First-principles data

ThNi2Ge2 (I4/mmm) by AM05 => formation energy -0.77 eV/atom
BiInO4 (Cmcm, orthorhombic) by rSCAN (remark: doubtful: it includes the strain energy of another functional's geometry) => formation energy -1.09 eV/atom
Ni5Co6Mn (P3m1, trigonal) by PBE => formation energy 0.01 eV/atom
TlWRb2F6 (Fm-3m, cubic) by PET-MAD-S 1.6 (machine-learned potential) => formation energy -2.33 eV/atom
HfZrO4 (Cmmm) by PW91 (remark: doubtful: it includes the strain energy of another functional's geometry) => formation energy -3.57 eV/atom
Pb3SnTeSe3 (Cm, monoclinic) by optB88-vdW (remark: doubtful: it includes the strain energy of another functional's geometry) => formation energy -0.51 eV/atom
Al2TaVO8 (P2) by r²SCAN+rVV10 (remark: doubtful: it includes the strain energy of another functional's geometry) => formation energy -3.08 eV/atom
GaTlSSe (P-6m2, hexagonal) by rVV10 => formation energy -0.35 eV/atom
LaPb2TaO6 (Amm2) by PBE => formation energy -2.25 eV/atom
ZrHfCl8 (P2, monoclinic) by LDA (remark: doubtful: it includes the strain energy of another functional's geometry) => formation energy -2.02 eV/atom
WVC2 (Pmm2, orthorhombic) by MACE-MPA-0 (machine-learned potential) => formation energy -0.18 eV/atom
NiMnFe2B4 (Pm, monoclinic) by PBEsol => formation energy -0.45 eV/atom
In2SnSe2Te2 (R3m, rhombohedral) by SevenNet-l3i5 (machine-learned potential) (remark: doubtful: it includes the strain energy of another functional's geometry) => formation energy -0.34 eV/atom
CuSe (P42/mmc, tetragonal) by MACE-MPA-0 (machine-learned potential) => formation energy -0.08 eV/atom; vs observed: CuSe (P63/mmc): formation enthalpy = -39.6 kJ/mol (at 298 K, by calorimetry)
Zr2HfN3 (P2/m, monoclinic) by PBE+rVV10L (remark: doubtful: it includes the strain energy of another functional's geometry) => formation energy -1.87 eV/atom
Al12NbTaTi2 (Pmmm, orthorhombic) by LAK (remark: doubtful: it includes the strain energy of another functional's geometry) => formation energy -0.43 eV/atom
PbSeO4 (C2/c, monoclinic) by PBE (remark: doubtful: it includes the strain energy of another functional's geometry) => formation energy -0.87 eV/atom; vs observed: PbSeO4 (orthorhombic): formation enthalpy = -617 kJ/mol
SbSI (Pnma), started as Pna21 by PET-OMAD-S+D3(BJ) (machine-learned potential) => formation energy -0.60 eV/atom; vs observed: SbSI (phase not stated): formation enthalpy = -25.4 kcal/mol (vapour pressure measurement)
CaSrPI (Pmm2, orthorhombic) by LDA => formation energy -1.28 eV/atom
Mn3K2Rb2O6 (C2/m, monoclinic) by PBE+U => formation energy -1.79 eV/atom
NbZrCSi (R3m, rhombohedral) by PBE => formation energy -0.60 eV/atom
Al2GaSrAs (P3m1, trigonal) by MACE-MPA-0 (machine-learned potential) => formation energy -0.41 eV/atom
Ge2Ga2Te5 (P-3m1) by r2SCAN (remark: doubtful: it includes the strain energy of another functional's geometry) => formation energy -0.12 eV/atom
rock-salt VO (Fm-3m) by AM05 (remark: not the ground state; doubtful) => formation energy -1.55 eV/atom; vs observed: formation enthalpy = -431.8 kJ/mol (face-centred cubic, 298 K)
Lu2HgS4 (Fd-3m) by PBEsol => formation energy -1.56 eV/atom
AlScIn2O6 (R-3, rhombohedral) by PBEsol => formation energy -2.44 eV/atom
TiLa2SnO6 (R-3, rhombohedral) by PBE => formation energy -2.78 eV/atom
CdNaBO3 (C2/c, monoclinic) by r2SCAN => formation energy -2.02 eV/atom
Fe4RbKAs4 (Cmmm, orthorhombic) by PBE => formation energy -0.28 eV/atom
In2AgLiS4 (I-4, tetragonal) by PBEsol => formation energy -0.70 eV/atom
Cd3CTe (Pmmm, orthorhombic) by LDA (remark: doubtful: it includes the strain energy of another functional's geometry) => formation energy 0.64 eV/atom
TiZrBa2O6 (Fm-3m, cubic) by PBEsol => formation energy -3.34 eV/atom